DFT results

r2SCAN meta-GGA gives face-centered tetragonal In an average volume per atom of 26 Å³/atom. Experiment gives In (I4/mmm) a volume of 25.49 Å³/atom (diffraction).
SevenNet-0 (machine-learned potential) gives cubic GeTe an average volume per atom of 27 Å³/atom. Measurements on it find a volume of 27.16 Å³/atom (diffraction).
DFT-LDA predicts that GaAl3Sb4 (Pmm2) (at 8 GPa) has an average volume per atom of 21 Å³/atom.
r²SCAN+D3(BJ) predicts that zinc-blende AlN has an average volume per atom of 10 Å³/atom. Measurements on AlN (P63mc) find a volume of 10.43 Å³/atom (diffraction).
MACE-MPA-0 (machine-learned potential) gives CsRbZrF6 (P-3m1) an average volume per atom of 21 Å³/atom.
SevenNet-0 (machine-learned potential) gives HfFeLiO<sub>4</sub> (I-4m2) an average volume per atom of 12 Å³/atom.
MACE-MPA-0+D3(BJ) (machine-learned potential) gives coesite (SiO2) (C2/c) an average volume per atom of 12 Å³/atom. When SiO2 (C2/c) is measured, the volume is 11.38 Å³/atom (diffraction).
PET-OMAD-S+D3(BJ) (machine-learned potential) predicts that InSc<sub>3</sub>YN<sub>5</sub> (Cm) (-1% biaxial strain in the (010) plane) has an average volume per atom of 12 Å³/atom.
DFT (PBE) predicts that AlGa<sub>4</sub>AsPSb<sub>3</sub> (Cm) (-1.5% uniaxial strain along [001]) has an average volume per atom of 26 Å³/atom.
PET-OMat-S (machine-learned potential) gives WTa<sub>3</sub>O<sub>8</sub> (P2/m) (remark: doubtful: it relaxed to a cell whose proportions differ from the given one's by over 8%) an average volume per atom of 12 Å³/atom.
DFT (PBE) predicts that InScN<sub>2</sub> (P-3m1) has an average volume per atom of 12 Å³/atom.
r2SCAN meta-GGA predicts that Ti<sub>2</sub>WTa<sub>4</sub>C<sub>7</sub> (Cm) (-0.8% biaxial strain in the (001) plane) has an average volume per atom of 11 Å³/atom.